Simulation summary

Crystal  Space group  Case  Functional  Remark  Result  lab value
GaN  P6_3/mmc, No. 194  started as NiAs type  DFT (PBE)  -  calculated band gap 1.1 eV  GaN (P63mc): band gap 3.34 eV
MnCoNiSi  F-43m  -  r2SCAN meta-GGA  -  density of states within about 0.2 eV of the Fermi level 0.348 states/eV per atom; mean Fermi velocity 5.232 10⁵ m/s; spin polarisation near the Fermi level -7.66 %; largest spin moment on one atom 3.655 μB  -
O4SiZr  Cmmm, No. 65  -  GW (G0W0 from PBEsol)  -  calculated smallest direct gap 3.212 eV  -
Fe3GaGeMn3  P4mm, No. 99  -  r2SCAN meta-GGA  -  density of states within about 0.2 eV of the Fermi level 0.652 states/eV per atom; spin polarisation near the Fermi level -63.07 %; largest spin moment on one atom 2.995 μB  -
AgAl4  P-6m2, No. 187  -2% biaxial strain in the (11-20) plane  PET-MAD-S 1.6 (machine-learned potential)  -  volume 16 Å³ per atom  -
NbTaTe8  P422, No. 89  -  DFT (PBEsol)  -  volume 28 Å³ per atom  -
tetragonal CaO3Ti perovskite  -  -2% biaxial strain in the (001) plane  DFT (PBE)  -  strain normal to the (001) plane 1.345 %  -
Al2IrRh  Fm-3m, No. 225  -  DFT (PBE)  -  density of states within about 0.2 eV of the Fermi level 0.325 states/eV per atom; mean Fermi velocity 4.404 10⁵ m/s; Drude plasma energy (mean over directions) 4.676 eV; resistivity times mean free path, ρλ (mean over directions) 16.86 10⁻¹⁶ Ω m²  -
B2FeMo  Pmc2_1, No. 26  -  MACE-MPA-0 (machine-learned potential)  -  volume 9 Å³ per atom  -
Li2La2GaSi2  Cmc21  -  PET-OMat-S (machine-learned potential)  -  volume 22 Å³ per atom  -
Cd5ZnO6  P-3m1  -  RPBE+D3  doubtful: it includes the strain energy of another functional's geometry  formation energy -1.0 eV per atom  -
BiCl2PrSe2  P4mm, No. 99  -  r2SCAN meta-GGA  -  magnetic moment 0.3 μB per atom  -